Simulation summary

Sc4AgAl3 in Pmmm | PET-OMAD-S (machine-learned potential) | lowest q = 0 optical phonon frequency ν_opt (minus sign if imaginary): 21.82 cm-1
wurtzite CdO in P63mc, +1% uniaxial strain along [1-100] | vdW-DF | calculated band gap Eg: 0.00 eV [experiment: unstrained CdO (rock-salt, Fm-3m): band gap = 0.8 eV (298 K, indirect)]
RbTl2NbSe4 in I-42m | r2SCAN meta-GGA | reciprocal of the direction-averaged inverse hole effective mass: 0.569 m₀
Ga2AlIn5N8 in P1 | r2SCAN meta-GGA | highest Γ-point phonon frequency of the simulation cell: 671.5 cm-1 | energy of mixing ΔE_mix (reference states: GaAl3N4 and GaIn3N4, both in space group Pmn21): 14.71 meV/atom
Au4Sn2Se3STe2 in P1 | DFT (PBEsol) (remark: without LO-TO splitting) | highest phonon wavenumber at q = 0 (without LO–TO splitting): 357 cm-1
WMoPt2 in I4/mmm | r2SCAN meta-GGA | resistivity ρ at 300 K: 29.3 μΩ cm
MoPt2 in Immm, ε_biax = +0.8% in the (100) plane | r2SCAN meta-GGA (remark: without LO-TO splitting) | highest phonon wavenumber at q = 0 (without LO–TO splitting): 173 cm-1
Cs2Ag2ZrS4 in C222 | rSCAN (remark: doubtful: it includes the strain energy of another functional's geometry) | E_form: -1.24 eV/atom
AlPS4 in I-4, +0.5% biaxial strain in the (001) plane | DFT-LDA | atomic volume: 20.9 Å³/atom [experiment: unstrained AlPS4 (P222): volume = 23.99 Å³/atom (diffraction)]
PtNi in R-3m, +1% biaxial strain parallel to (11-20), zero out-of-plane strain | r2SCAN meta-GGA | lowest q = 0 optical phonon frequency ν_opt (minus sign if imaginary): 123.2 cm-1
PdNi2Ge4 in R-3m, ε_biax = +3% in the (0001) plane | AM05 | DOS near EF (about ±0.2 eV): 0.360 states/eV per atom
Hg3ZnSe4 in Amm2, at 2 GPa | PET-OMat-S (machine-learned potential) (remark: without LO-TO splitting) | highest phonon wavenumber at q = 0 (without LO–TO splitting): 190 cm-1
KAcSnPbSe4 in I-4m2 | HSE06 hybrid DFT | mass density: 6.147 g cm⁻³ | mean nearest-neighbour distance: 3.089 Å | length of lattice vector a: 6.247 Å | c lattice constant: 12.57 Å | average distance from Pb to its 6 nearest neighbors: 3.147 Å | average distance from Sn to its 6 nearest neighbors: 3.114 Å
SnGe4 in R3m, at 3 GPa | r2SCAN meta-GGA | DOS near EF (about ±0.2 eV): 0.025 states/eV per atom
chalcopyrite GaAlP2 | DFT (PBEsol) (remark: without LO-TO splitting) | highest phonon wavenumber at q = 0 (without LO–TO splitting): 439 cm-1
Pd3Te2 in R32 | DFT (PBEsol) | atomic volume: 20.8 Å³/atom
In2AlP2Sb in P3m1 | HSE06 hybrid DFT | calculated minimum direct energy gap: 0.935 eV
Ba2CdB2O6 in C2/m | r2SCAN meta-GGA | atomic volume: 13.6 Å³/atom
RaSrSTe in R3m, ε_[0001] = +2%, uniaxial | HSE06 hybrid DFT | calculated band gap Eg: 2.44 eV
Ga6AlP3Sb4 in R3m, using the Ga6AlP3As4 cell parameters | r2SCAN meta-GGA | DOS near EF (about ±0.4 eV): 0.046 states/eV per atom
W3Ir5 in Amm2 | MACE-MPA-0 (machine-learned potential) (remark: without LO-TO splitting) | highest phonon wavenumber at q = 0 (without LO–TO splitting): 160 cm-1
CaZn5As4 in P-3m1 | r2SCAN meta-GGA | E_form: -0.45 eV/atom
Ba4MgZn3Al2 in Cm | PET-OMat-S (machine-learned potential) | incompressibility: 22 GPa
Sc2S3 in R-3c, -0.8% biaxial strain in the (11-20) plane | r2SCAN+rVV10 | strain energy per atom: 1.151 meV/atom | avg. in-plane stress (+ = tension): -1.102 GPa